| formula | space group | case | functional | cell volume per atom [Å³/atom] | experimental value |
|---|---|---|---|---|---|
| Cd4SSe2Te | P-4m2, #115 | - | HSE06 | 29.5 | - |
| V3Co | Pm-3n | - | mBEEF | 12.2 | - |
| Cd5HgSe4Te2 | P3m1 | - | r²SCAN | 31.0 | - |
| In3AlP4 | Pm, #6 | - | r2SCAN+SOC | 24.3 | - |
| YAl | Pm-3m | - | GAM | 22.2 | - |
| TaSi | Pnma | +1% uniaxial strain along [001] | HSE06 | 15.2 | - |
| MgY4Zn2Al | R-3m, #166 | - | PBEsol | 23.2 | - |
| LiTaOsSi | F-43m, #216 | - | LDA | 13.4 | - |
| In2Au4PBi | I4/mmm | - | PBEsol | 21.7 | - |
| Sc3AlN4 | I4/mmm, #139 | at 2.5 GPa | PET-OMat-S (machine-learned potential) | 10.8 | - |
| B2S3 | Cmc21, #36 | -0.5% uniaxial strain along [100] | r2SCAN+D3(BJ) | 14.1 | unstrained B2S3 (P21/c): volume 20.04 Å³/atom (diffraction) |
| Al4BAs3Sb2 | R3m, #160 | at 2 GPa | HSE06 | 23.0 | - |
| PdCuZnAl | F-43m, #216 | - | mBEEF | 13.4 | - |
| K2Al2SeS3 | P1, #1 | - | PBEsol | 30.7 | - |
| HfGe | Pnma, #62 | - | SCAN+rVV10 | 17.6 | - |
| TiNiSi | P4/nmm, #129 | - | r²SCAN | 13.2 | TiNiSi (Pnma): volume 13.19 Å³/atom (diffraction) |
| Mg2Pb2SSe3 | P3m1, #156 | - | HISS | 31.0 | - |
| Ti2Sn | P63/mmc, #194 | - | HISS | 17.7 | volume 17.81 Å³/atom (diffraction) |
| ScAlN2 | P3m1, #156 | -0.8% biaxial strain in the (0001) plane | PET-OMAD-S (machine-learned potential) | 12.2 | - |
| L12 Ni3Sn | Pm-3m, #221 | +1.5% biaxial strain in the (001) plane | r²SCAN | 12.7 | unstrained Ni3Sn (Pm-3m): volume 13.03 Å³/atom (diffraction) |
| InGa6P7 | I-4m2 | - | GFN1-xTB (tight binding) | 22.8 | - |
| InZrTe | P4/nmm, #129 | - | mBEEF | 30.0 | - |
| Zr4GeSi | I422 | -4.5% biaxial strain in the (100) plane | AM05 | 18.0 | - |
| Ag2CdSnS4 | I-42m | - | r²SCAN | 24.6 | - |